Ni₃In (P6₃/mmc) was studied in r2SCAN, where its magnetic moment equals 0.21 μB/atom.
Within r2SCAN, CaTaIr (P4/nmm) is found to have a ρλ along the c-axis of 66.33 10⁻¹⁶ Ω m².
Within SevenNet-0 (machine-learned potential), ZrGa₂Al₃ (P4̄m2) (remark: without LO-TO splitting) is found to have a maximum zone-center phonon frequency (no LO-TO splitting) of 298 cm⁻¹.
Within r2SCAN, YB (R3̄m) is found to have a wavenumber of the lowest-lying optical phonon at the Brillouin zone centre (negative if imaginary) of 133.8 cm⁻¹.
Within r2SCAN, In2TlAl2Sb5 (Imm2) (at 6 GPa) is found to have a d_max from Sb to its first coordination shell of 2.774 angstrom and a ΔV/V_0 of -9.746 %.
Within B1WC, Ga₄B₂As₃Sb₃ (P3m1) ((0001)-plane biaxial strain: +1%) is found to have a strain-induced change in total energy of 1.869 meV per atom and an average of the two in-plane principal stresses (tension taken as positive) of 1.442 GPa.
Ba₃OS₂ (P3̄m1) was studied in MS0, where its calculated lowest direct bandgap equals 2.725 eV.
Within PBEsol+DMFT, ScIrPdIn (I4̄m2) is found to have a largest screened d-shell local moment in the paramagnetic phase of 0.000 μB, a largest instantaneous d-shell magnetic moment of 0.735 μB and a quasiparticle mass renormalisation of 1.008.
Within LDA, LaCuNiP2 (I-4m2) is found to have an E_f of -0.94 eV/atom.
TiSnPtS₆ (R3) ((0001)-plane biaxial strain: -1.2%) was studied in SevenNet-0+D3(BJ) (machine-learned potential) (remark: doubtful: it relaxed to a cell whose proportions differ from the given one's by over 8%), where its strain-induced change in total energy equals 2.030 meV per atom and its average of the two in-plane principal stresses (tension taken as positive) equals -1.439 GPa.
Nb2Zn (I4/mmm) was studied in HSE06 (remark: doubtful: it includes the strain energy of another functional's geometry), where its E_f equals 0.06 eV/atom.
Within r2SCAN, FrKCl₂ (R3̄m) (remark: without LO-TO splitting) is found to have a maximum zone-center phonon frequency (no LO-TO splitting) of 145 cm⁻¹.
TiSTe (P3̄m1) ((0001)-plane biaxial strain: -1.5%) was studied in r2SCAN, where its DOS near E_F (about ±0.2 eV) equals 0.418 states/eV per atom.
Within r2SCAN, AgMnCdAlO₄ (I4̄) is found to have a volume of 13.6 Å³ per atom.
Within HSEsol, Ti3Fe2Pd (P4/mmm) is found to have a DOS near E_F (about ±0.4 eV) of 0.329 states/eV per atom.
BeCuAuSiSe₄ (I4̄) was studied in PBEsol, where its volume equals 20.5 Å³ per atom.
PtRhCuAl₃ (I4/mmm) was studied in HSEsol, where its volume equals 13.3 Å³ per atom.
AgTlTe (Pnma) ((001)-plane biaxial strain: +1.6%) was studied in PBEsol (remark: without LO-TO splitting), where its maximum zone-center phonon frequency (no LO-TO splitting) equals 142 cm⁻¹.
La2ZnPdO6 (R-3) was studied in G0W0+BSE (remark: doubtful), where its E_b^exc of the direct-exciton ground state equals 0.735 eV and its refractive index at 589 nm including excitonic effects equals 2.473.
Hf₄RhCd (P4/mmm) was studied in TPSS, where its volume equals 20.0 Å³ per atom.
Within LDA, Cd₄S₂SeTe (I4̄2m) is found to have a calculated band-gap energy of 0.49 eV.
Experiment gives MgZn2O3 (alloy, P63mc) a band gap of 3.99 eV (film, optical transmission). MgZn₂O₃ (P3m1) was studied in HSE06@PBE, where its calculated lowest direct bandgap equals 3.055 eV.
Within r2SCAN, Pt2RhAl (P4/mmm) is found to have a lattice parameter a of 3.831 angstrom, a lattice constant c of 3.910 angstrom, a ρ of 15.05 g/cm³ and an average nearest-neighbor distance of 2.709 angstrom.
Cu₂SbTe (Amm2) was studied in MACE-MPA-0 (machine-learned potential) (remark: without LO-TO splitting), where its maximum zone-center phonon frequency (no LO-TO splitting) equals 184 cm⁻¹.